r²SCAN+D3(BJ) predicts that SiP (P-3m1) has a calculated E$_{g}$ (direct) of 2.153 eV. Experiment gives SiP (Cmc21) a band gap of 1.71 eV.

HISS predicts that scandium orthotantalate (Cmmm) has a polycrystalline transverse sound velocity of 4.020 km s⁻¹ and a θ$_{D}$ from the mean sound velocity of 587.2 K.

HSE06 gives scandium sesquitelluride (R$\bar{3}$c) a density of 5.175 g cm⁻³, a mean nearest-neighbour distance of 2.906 Å, a unit cell dimension a of 7.266 Å, a unit-cell parameter c of 19.90 Å and a mean bond length at the Te site for 4-fold coordination of 2.919 Å. Experiment gives Sc2Te3 (hexagonal) a density of 5.29 g/cm³ (298 K).

r2SCAN predicts that Y$_{3}$Ga$_{5}$O$_{4}$ (C2) has a density of 5.288 g cm⁻³, a mean nearest-neighbour distance of 2.173 Å, a unit cell dimension a of 6.473 Å, a lattice constant b of 11.30 Å, a unit-cell parameter c of 6.644 Å and a cell angle beta (conventional cell) of 118.6 °.